Simulation summary

crystal; space group; system; theory; remark; result; expt.
hexagonal YAgSn; P6̄2m, hexagonal; -; GGA-PBEsol; -; calculated bandgap 0.00 eV; -
AgCd2GaS4; Pmn21; -; PET-OMAD-S (machine-learned potential); -; formation energy per atom -0.58 eV atom⁻¹; -
monoclinic Fe₄CoPtNi₄; Pm, monoclinic; -; EAM (force field); -; bulk elastic modulus 157 GPa; -
ZrTa3Nb4N8; P3m1; -0.5% biaxial strain in the (0001) plane; GGA-PBE; -; volume 10.8 Å³ per atom; -
rhombohedral TaSi₄C₅; R3m, rhombohedral; -; GGA-PBE; -; formation energy per atom -0.11 eV atom⁻¹; -
cubic SrTiO₃; Pm3̄m, cubic; starting from the Pm-3m structure; revPBE; doubtful: it includes the strain energy of another functional's geometry; formation energy per atom -2.93 eV atom⁻¹; formation enthalpy -1671 kJ/mol, or -3.463 eV/atom (298 K, Kubaschewski's thermochemical tables)
ZrSSe; -; sheet; LDA; -; "nearest-neighbor distance averaged over all atoms 2.561 Å; geometric thickness (center to center of the outermost atoms) 3.197 Å; a-axis lattice constant 3.661 Å; length of lattice vector b 6.322 Å; mean distance d_avg of the 6 nearest atoms from the Zr site 2.593 Å"; -
orthorhombic Ag₂CuSn; Pmn2₁, orthorhombic; -; GGA-PBEsol; -; longest Sn–X distance (X = first-shell neighbor) 2.972 Å; -
trigonal SnSSe; P3̄m1, trigonal; in the unit cell of ZrSSe; PBE+D3(BJ); -; "nearest-neighbor distance averaged over all atoms 2.635 Å; mean distance d_avg of the 6 nearest atoms from the Sn site 2.635 Å"; -
MnVC2; Amm2; -; GGA-PBE; -; net spin moment 0.17 μ_B/atom; -
hexagonal CsInO₂; P6₃/mmc, hexagonal; -; WC; -; calculated E_g^dir 2.119 eV; -
tetragonal Mn₃FeCo₁₂; P4/mmm, tetragonal; -; MEAM (force field); -; c44 96.82 GPa; -